First-principles data

PET-MAD-S 1.6 (machine-learned potential) run on trigonal CuHfN2 (P3m1) finished: bulk modulus = 209 GPa
PET-OMat-S (machine-learned potential) run on TaNb3N4 (C2/m) finished: bulk modulus = 287 GPa
PBE run on trigonal MgZn2N2 (P-3m1) finished: bulk modulus = 126 GPa
GFN1-xTB (tight binding) run on trigonal SnSi5Ge6 (P3m1) finished: bulk modulus = 72 GPa
rigid-ion Morse (force field) run on rock-salt CaO finished: bulk modulus = 120 GPa [measured: bulk modulus 112.5 GPa (rock salt, 298 K, adiabatic, from single-crystal elastic constants, ultrasonic pulse)]
LDA run on cubic PbRuO3 (Pm-3m) (remark: doubtful) finished: bulk modulus = 219 GPa [measured: PbRuO3 (orthorhombic perovskite Pbnm, Pnma): bulk modulus 189.8 GPa (powder, 300 K, synchrotron XRD in diamond anvil cell)]
LDA run on zinc-blende AlP (F-43m) finished: bulk modulus = 87 GPa [measured: bulk modulus 95 GPa]
PET-MAD-S 1.6 (machine-learned potential) run on Ba2SrSO6 (Fm-3m) finished: bulk modulus = 125 GPa
SevenNet-l3i5 (machine-learned potential) run on trigonal Na3Ta2NbO9 (P-3m1) finished: bulk modulus = 188 GPa
SevenNet-l3i5+D3(BJ) (machine-learned potential) run on tetragonal Cs3CdCl5 (I4/mcm) finished: bulk modulus = 12 GPa
rVV10 run on cubic Li3Sb finished: bulk modulus = 32 GPa
PBEsol run on orthorhombic RuP2 (Pnnm), constrained to the FeP2 lattice finished: bulk modulus = 389 GPa
Stillinger-Weber (force field) run on monoclinic Zn6S5Te (Cm) finished: bulk modulus = 89 GPa
rigid-ion Morse (force field) run on rhombohedral ZnSiO3 (R32) finished: bulk modulus = 220 GPa [measured: ZnSiO3 (high-pressure P21/c clinopyroxene): bulk modulus 68 GPa (high-pressure phase, K0 referred to zero pressure)]
PBEsol run on rutile SnO2 (P42/mnm) finished: bulk modulus = 191 GPa [measured: bulk modulus 205 GPa]
PET-OMat-S (machine-learned potential) run on HfMoCSi (R3m) finished: bulk modulus = 178 GPa
PBE run on tetragonal CsPbIF2 (P4/mmm) finished: bulk modulus = 25 GPa
CHGNet 0.3.0 (machine-learned potential) run on rhombohedral LaBiFe2O6 (R3) finished: bulk modulus = 90 GPa
LDA run on cubic ZrPtGe (F-43m) finished: bulk modulus = 172 GPa
SevenNet-0 (machine-learned potential) run on monoclinic GeTi2O6 (C2) finished: bulk modulus = 17 GPa
r2SCAN run on SnSiO3 (Pm-3m) finished: bulk modulus = 229 GPa
PBE run on trigonal Cd3Mg3SSe5 (P3m1) finished: bulk modulus = 46 GPa
PET-OMat-S (machine-learned potential) run on monoclinic Y3Sc2InN6 (Cm) finished: bulk modulus = 166 GPa
BLYP+D3(BJ) run on cubic Sr2Si finished: bulk modulus = 31 GPa